Calculated properties

formula, symmetry, method, B_0 [GPa], lab value
RbFeSiO4, P63, r2SCAN+U, 55, -
Sc2Pd4GaGe, P4/mmm, r2SCAN meta-GGA, 143, -
SnAs2Te4, R-3m, r2SCAN+rVV10, 36, -
WRe3, P42/mmc, r2SCAN meta-GGA, 366, -
BaO, P63mc, r2SCAN meta-GGA, 53, "BaO (6-coordinated, Fm-3m): bulk modulus = 66.2 GPa"
ilmenite-type cobalt titanate, -, r2SCAN+U, 194, -
TiMnH, Pmma, r2SCAN meta-GGA, 107, -
TlCuFe2Se2S2, P2, r2SCAN meta-GGA, 25, -
CoRhBi, I-4m2, r2SCAN+rVV10, 124, -
CrFeAl, P4/nmm, r2SCAN meta-GGA, 128, -
MnFe3In4O12, P63/mmc, r2SCAN+U, 186, -
scandium fluoride, P6322, r2SCAN meta-GGA, 25, "ScF3 (Pm-3m): bulk modulus = 60 GPa (powder, high-pressure diffraction in silicone oil)"
CaMgCo2N2, P-4m2, DFT (PBEsol), 128, -
Na3LaBi2Se6, C2/m, r2SCAN+rVV10, 40, -
TiPd2Zn, Fm-3m, DFT (PBEsol), 174, -
Zr2FeN, P63/mmc, DFT (PBEsol), 172, -